DFT results

We ran r2SCAN on Cd at the Ir position in IrBa<sub>2</sub>O<sub>4</sub> [I4/mmm] (1 in 5) and found that its lattice constant a is 4.063 Å, its unit-cell parameter c is 13.36 Å, its average of the 6 shortest interatomic distances from the doping site is 2.227 Å and its relative change in mean atomic volume is 2.659 %.
We ran PBEsol on Fe substituting for Nb in NbCo2 [Fd-3m] (1 in 8) and found that its lattice constant a is 6.615 Å, its average of the 16 shortest interatomic distances from the doping site is 2.729 Å and its relative change in mean atomic volume is -1.353 %.
We ran r2SCAN on I at the S position in β-CuCNS [P6<sub>3</sub>mc] (1 in 8) and found that its lattice constant a is 3.853 Å, its unit-cell parameter c is 11.09 Å, its avg. dopant–NN distance is 2.588 Å and its relative change in mean atomic volume is 5.101 %.
We ran r2SCAN on SnPd<sub>4</sub> [Fdd2] and found that its lattice constant a is 9.657 Å, its lattice constant b is 13.60 Å, its unit-cell parameter c is 4.879 Å, its mass density is 11.29 g/cc, its average nearest-neighbor distance is 2.692 Å and its shortest interatomic distance is 2.677 Å.
Measurements on Ti2N (P42/mnm) find a = 4.945, c = 3.034 Å (database). We ran r2SCAN on anti-rutile dititanium nitride and found that its lattice constant a is 4.944 Å and its unit-cell parameter c is 3.028 Å.
When V<sub>4</sub>C<sub>3</sub>Si [P6<sub>3</sub>/mmc] is calculated with r2SCAN, the lattice constant a is 2.925 Å and the unit-cell parameter c is 21.76 Å.
We ran r2SCAN+rVV10 on Cu at the W position in 2H-tungsten diselenide [P6<sub>3</sub>/mmc] (1 in 8) and found that its lattice constant a is 3.337 Å, its unit-cell parameter c is 13.12 Å, its average of the 6 shortest interatomic distances from the doping site is 2.523 Å and its relative change in mean atomic volume is 1.476 %.
When Pb at the Si position in β-silicon nitride (16.7% Pb) is calculated with HSE06, the lattice constant a is 7.774 Å, the unit-cell parameter c is 2.993 Å, the average of the 4 shortest interatomic distances from the doping site is 2.053 Å and the relative change in mean atomic volume is 9.602 %.
Experiment gives FeSr2O3Cl (P4/nmm) a = 3.924, c = 14.298 Å (diffraction). When FeSr<sub>2</sub>O<sub>3</sub>Cl [P4/nmm] is calculated with r2SCAN, the lattice constant a is 3.938 Å and the unit-cell parameter c is 14.35 Å.
We ran r2SCAN on Nb at the Sn position in SnZnFeO<sub>4</sub> [Imma] (1 in 4) and found that its lattice constant a is 6.008 Å, its lattice constant b is 6.276 Å, its unit-cell parameter c is 8.574 Å, its average of the 6 shortest interatomic distances from the doping site is 2.111 Å and its relative change in mean atomic volume is -1.809 %.
When GePtO<sub>4</sub> [Cmmm] is calculated with r2SCAN, the lattice constant a is 6.338 Å, the lattice constant b is 6.325 Å, the unit-cell parameter c is 3.029 Å, the mass density is 9.073 g/cc, the average nearest-neighbor distance is 1.908 Å and the Ge–neighbour distance averaged over the 6 closest atoms is 1.903 Å.
We ran r2SCAN on Ge at the Al position in AlFeLa<sub>2</sub>O<sub>6</sub> [C2/m] (1 in 4) (remark: not the ground state) and found that its lattice constant a is 9.457 Å, its lattice constant b is 5.476 Å, its unit-cell parameter c is 5.529 Å, its average of the 6 shortest interatomic distances from the doping site is 1.889 Å and its relative change in mean atomic volume is 0.859 %.
We ran r2SCAN+D3(BJ) on Cl at the O position (site 1 of 3) in IrS<sub>2</sub>O<sub>8</sub> [C2/m] (1 in 24) (remark: doubtful) and found that its lattice constant a is 8.595 Å.
We ran r2SCAN+D3(BJ) on As at the Se position in NbSeI<sub>3</sub> [C2/c] (1 in 8) and found that its lattice constant a is 7.195 Å, its lattice constant b is 14.00 Å, its unit-cell parameter c is 13.76 Å, its average of the 3 shortest interatomic distances from the doping site is 2.533 Å and its relative change in mean atomic volume is 0.600 %.
When Ag at the Zn position in LN-type zinc metatitanate (12.5% Ag) is calculated with r2SCAN, the lattice constant a is 5.113 Å, the unit-cell parameter c is 13.79 Å, the average of the 6 shortest interatomic distances from the doping site is 2.263 Å and the relative change in mean atomic volume is 1.493 %.
When Ge at the As position in a sheet of MnAsS<sub>4</sub> (1 in 6) is calculated with r2SCAN, the lattice constant a is 3.400 Å, the lattice constant b is 5.942 Å, the height difference Δz between the highest and lowest atoms is 2.720 Å, the average of the 6 shortest interatomic distances from the doping site is 2.403 Å and the relative change in area per atom is -0.102 %.